- half-Heusler NbIrGe (F-43m): hybrid DFT (HSE06) calculated lowest direct bandgap 2.008 eV, hole effective mass (harmonic mean over directions) 0.621 mₑ
- zinc-blende GaN (F-43m): DD-r2SCANH calculated lowest direct bandgap 3.330 eV [experimental value: band gap 3.3 eV (cubic)]
- rhombohedral NaMgAs (R$\bar{3}$m, #166): r2SCAN+rVV10 calculated energy band gap 1.63 eV
- trigonal RbMgSbCl$_{6}$ (P312, #149), at the lattice parameters of RbMgSbBr$_{6}$: DD-r2SCANH calculated energy band gap 5.80 eV
- trigonal actinium(III) oxide (P$\bar{3}$m1, #164): SOGGA11 cell volume per atom 17.9 A^3/atom [experimental value: volume 18.16 Å³/atom (diffraction)]
- trigonal In$_{5}$AlP$_{4}$As$_{2}$ (P3m1, #156), +2.4% equibiaxial strain in (0001), other strain components zero: evGW0@r2SCAN calculated lowest direct bandgap 1.030 eV
- Al4SbAs3 (Pm-3m): OFR2 density of states N(E) averaged over approximately E$_{F}$ ± 0.4 eV 0.413 states/eV per atom
- tetragonal Ag$_{4}$OSe (P4mm, #99): DFT (PBEsol) c$_{11}$ 86.92 GPa, c$_{12}$ 30.82 GPa, c$_{13}$ 19.89 GPa, c$_{33}$ 28.45 GPa, c$_{44}$ -0.23 GPa
- K2ThBr6 (P-31m), +1% uniaxial strain along [11-20]: PET-OMat-S+D3(BJ) (machine-learned potential) (remark: without LO-TO splitting) highest optical phonon frequency at Γ 175 cm-1
- A15 V$_{3}$Au (Pm$\bar{3}$n, #223), +2.4% (001) biaxial strain: DFT (LDA) E(ε) − E(0) 20.56 meV atom⁻¹, mean biaxial stress (tension positive) 9.601 GPa
- tetragonal Si$_{4}$C$_{3}$Ge (I$\bar{4}$2m, #121): TM cell volume per atom 12.4 A^3/atom
- Cs4AuAgAs2 (C2/m): DFT (PBEsol) formation energy from the elements -0.43 eV/atom
- hexagonal Nb$_{4}$InB$_{2}$P (P$\bar{6}$m2, #187): BEEF-vdW density of states N(E) averaged over approximately E$_{F}$ ± 0.2 eV 0.253 states/eV per atom
- orthorhombic BaSi$_{6}$N$_{8}$O (Imm2, #44), -2.4% (001) biaxial strain: r2SCAN+rVV10+SOC calculated lowest direct bandgap 4.980 eV
- Ca2Cu4Se3S (Cm): DFT (r2SCAN) cell volume per atom 18.9 A^3/atom
- orthorhombic TiRh$_{5}$ (Cmmm, #65), +1% [001] uniaxial strain: hybrid DFT (HSE06) cell volume per atom 13.8 A^3/atom
- hexagonal ScAg$_{5}$ (P$\bar{6}$2m, #189): hybrid DFT (HSE06) formation energy from the elements -0.11 eV/atom
- tetragonal Pd$_{4}$PtAg$_{4}$ (I4/mmm, #139), +1% [001] uniaxial strain: hybrid DFT (HSE06) density of states N(E) averaged over approximately E$_{F}$ ± 0.2 eV 0.357 states/eV per atom, E(ε) − E(0) 0.425 meV atom⁻¹, uniaxial stress σ (positive in tension) 0.630 GPa
- orthorhombic SrCaAu$_{2}$ (Amm2, #38): DFT (PBEsol) ρ(300 K) 16.0 μΩ cm
- MgGd3O (Pm-3m): DFT (r2SCAN) (remark: not the ground state) density of states N(E) averaged over approximately E$_{F}$ ± 0.2 eV 0.798 states/eV per atom, spin polarization around the Fermi energy -22.14 %, VRH shear modulus G 33.10 GPa, polycrystalline Young's modulus (Hill) 85.02 GPa, c$_{11}$ 100.2 GPa, c$_{12}$ 48.48 GPa
- trigonal VAlC$_{2}$ (P3m1, #156): DFT (PBEsol) c$_{13}$ 104.5 GPa, c$_{33}$ 280.8 GPa, c$_{44}$ 92.29 GPa, direction-averaged ω$_{p}$ 3.642 eV, in-plane Drude plasma frequency 3.392 eV, c-axis Drude plasma frequency 4.097 eV
- orthorhombic Tl$_{2}$O$_{2}$ClI (Pmm2, #25), +3.6% (001) biaxial strain: DFT (LDA) density of states N(E) averaged over approximately E$_{F}$ ± 0.2 eV 0.173 states/eV per atom
- tetragonal GaAl$_{2}$P$_{2}$As (I$\bar{4}$m2, #119), +4.5% [110] uniaxial strain: DFT (PBEsol) cell volume per atom 21.5 A^3/atom
- orthorhombic CdSnPAs (I2$_{1}$2$_{1}$2$_{1}$, #24), -2% (100) biaxial strain: PET-OMAD-S (machine-learned potential) cell volume per atom 26.0 A^3/atom